First-principles data

orthorhombic SiTe (Cmc2₁) (calculated at 300 K) was studied in r2SCAN+rVV10, where its frequency at 50% cumulative lattice thermal conductivity for 100 nm grains equals 71 cm^-1 and its frequency at 90% cumulative lattice thermal conductivity for 100 nm grains equals 253 cm^-1.

Within PBEsol+SOC, Y2AgAu3Al4 (P-4m2) is found to have a phonon energy at 50% accumulation of the 77 K electrical resistivity of 10 meV.

rhombohedral Mg₃V₂O₈ (R3̄m) (calculated at 600 K) was studied in r2SCAN meta-GGA, where its phonon frequency below which 50% of the heat is carried equals 95 cm^-1 and its phonon frequency below which 90% of the heat is carried equals 334 cm^-1.

Within r2SCAN+U, orthorhombic BaGdFe₂O₅ (Pmma) is found to have a mean Ba on-site force constant of 91 N/m, a mean Gd on-site force constant of 167 N/m, a mean Fe on-site force constant of 243 N/m and a mean O on-site force constant of 153 N/m.

K2PdF6 (P-3m1) (at 300 K) was studied in r2SCAN meta-GGA, where its phonon thermal conductivity equals 1.1 W/mK, its κ_lat without phonon-isotope scattering equals 1.1 W/mK, its κ_lat (grain size 100 nm) equals 1.0 W/mK, its lattice thermal diffusivity αL equals 0.45 mm²/s, its constant-volume heat capacity equals 2.44 MJ/(m³ K) and its heat-capacity-weighted anharmonic phonon linewidth as a percentage of frequency equals 6.8.

Within r2SCAN meta-GGA, RbCd(CO3)F (P-6c2) (remark: without LO-TO splitting) is found to have a highest Γ-point phonon frequency of 1437 cm^-1. As measured, RbCd(CO3)F (P-6m2) has a highest zone-centre phonon of 1442 cm⁻¹ (powder, FTIR absorption in KBr).

Within r2SCAN meta-GGA, ZnAl2GeN4 (I-42m) is found to have a maximum TSM electromechanical coupling k² of 1.3 %, a largest effective e31 of a substrate-clamped film of 0.45 C/m² and a maximum thin-film energy harvesting figure of merit of 2.5 GPa.

CuIn5Se4S4 (P-42m) was studied in r2SCAN+rVV10, where its ΔHf equals -0.66 eV atom⁻¹.